Crystal	Space group	System	experimental value	Theory	Calculated VBM–CBM gap [eV]
boron nitride	P-6m2	sheet, 3 monolayers	BN (P-6m2): optical gap = 5.83 eV (film, 1 layer, UV-vis absorption)	non-SCC DFTB+LJ (tight binding)	3.93
ZnO	P42/mnm	(100) surface, 11.2 Å film	bulk ZnO (phase not stated): band gap = 3.4 eV (bulk, experimental value)	PBE	0.99
AsP	C2	sheet, 3 monolayers	bulk P0.5As0.5 (alloy, Cmce): band gap = 0.26 eV (absorption edge from polarised infrared reflection)	HSEsol	0.54
B2 LuAu	-	(110) face, 14.8 Å thick	bulk LuAu (CsCl type, Pm-3m): band gap = 0 eV (a metal, no gap)	WC	0.00
B<sub>2</sub>Te<sub>5</sub>	I4/m	-	-	PBEsol	0.58
SnGeS<sub>4</sub>	I4<sub>1</sub>/a	sheet, 2 monolayers	-	HSE06@PBE	2.25
SnGeTe<sub>4</sub>	-	sheet	-	HSE06	0.00
LaYO3	P3m1	(11-20) surface, 5.7 Å film	-	PBEsol	2.57
Sc3Al2N5	Immm	(001) surface, 7.6 Å film	-	PBEsol	0.28
Cr<sub>2</sub>Br<sub>3</sub>Cl<sub>3</sub>	-	sheet	-	revPBE	1.76
hexagonal close-packed zinc	-	(10-10) face, 11.4 Å thick	bulk Zn (P63/mmc): band gap = 0 eV (a metal, no gap)	PBE+D3	0.00
Au<sub>3</sub>Zn	Pm-3m	(111) face, 4.6 Å thick	-	LDA	0.00